DFT results

BeHg₂STe₂ [P3m1] by DFT-HSE06 → computed smallest direct gap 0.383 eV, hole mass (harmonic mean over directions) 0.120 m_e
AuCoO₂ [P6₃/mmc] by r²SCAN+rVV10 → computed smallest direct gap 1.432 eV
Rb₂AgRhF₆ [Fm3̄m], lattice parameters set to Cs₂AgRhF₆ values by DFT-HSE06 → computed smallest direct gap 3.796 eV
CuAgCdSnS₄ [I4̄] by M05-2X → computed smallest direct gap 3.626 eV
Cd₄ZnS₃Se₂ [R3m] by DFT-HSE06 → computed smallest direct gap 1.756 eV
CsK₃Te₂ [P4̄m2], lattice parameters set to CsK₃Se₂ values by WC+SOC → computed smallest direct gap 2.106 eV
Al2BP3 [P3m1], -1% biaxial strain in the (0001) plane by DFT-HSE06 → computed smallest direct gap 2.221 eV
MgTlO6I [P312], at 12 GPa by DFT-HSE06 → computed smallest direct gap 3.009 eV
Rb₃TlCl₄ [I4/mmm], (100)-plane biaxial strain: +3% by DFT-HSE06 → computed smallest direct gap 4.826 eV
ZnO, [11̄00]–[112̄0] shear strain: +1.8% by r²SCANh → computed smallest direct gap 2.090 eV [experiment: unstrained ZnO (P63mc): band gap 3.37 eV (300 K)]
In5Al2As4P3 [R3m] by DD-RSH-CAM → computed smallest direct gap 1.058 eV
HgIn₄As₄S [R3m] by HISS → computed smallest direct gap 0.717 eV
Ga3Al3P4As2 [P3m1] by DFT-PBEsol → computed smallest direct gap 1.464 eV
SrPbN₂ [I4̄2d] by DFT-HSE06 → computed smallest direct gap 1.207 eV
α-cristobalite SiO₂, (001)-plane biaxial strain: +0.5% by GW (G0W0 from HSE06) → computed smallest direct gap 9.134 eV [experiment: unstrained SiO2 (P42/mnm): optical gap 8.75 eV (single crystal, 290 K, optical absorption threshold)]
CsAlSe₂ [C2/c] by GW (G0W0 from HSE06) → computed smallest direct gap 4.778 eV